Simulation summary

At the SevenNet-0+D3(BJ) (machine-learned potential) level, a freestanding sheet of MoSeTe (R3m) (1L) shows a cleavage energy of 0.55 J m-2.
According to DFT-PBEsol, the (10-10) face of HfZr2CN2 (P-3m1) (11.2-Å-thick slab) has a specific surface energy of 2.95 J m-2.
According to DFT-r2SCAN, the (100) surface of TaPt3 (Pmmn) (6.8 Å film) has a specific surface energy of 1.95 J m-2.
At the DFT-PBEsol level, the (010) face of FeNiB2 (Pmc2_1) (11.7-Å-thick slab) (remark: doubtful) shows a mean NN distance of 1.929 Å, a geometric slab thickness excluding atomic radii of 10.53 Å and a shortest interatomic contact of 1.709 Å.
According to PBE+D3(BJ), a Sc atom occupying a Mo lattice site in ordered W0.5Mo0.5SSe (P3m1) (1 out of 4) has a cell parameter a of 3.260 Å, a length of lattice vector c of 12.34 Å, an average distance from the dopant site to its 6 nearest neighbors of 2.549 Å and a change in average atomic volume of 2.069 %.
According to HSE06@PBE, MgSiAs2O8 (Amm2) has a theoretical largest energy gap near the Fermi level of 4.158 eV and a theoretical energy of the lowest unoccupied state relative to the highest occupied state of 4.158 eV.
When GeS (orthorhombic (GeS-type, Pnma)) is measured, the ionisation energy is 5.7 eV (photoemission). According to rev-vdW-DF2, a freestanding sheet of orthorhombic germanium monosulfide (3-layer-thick film) has an E_vac − E_VBM of 5.09 eV.
At the DFT-PBE level, the (0001) surface of 4H-Ge (P63/mmc) (6.7 Å film, hydrogen-capped) shows an E_vac − E_CBM of 4.09 eV.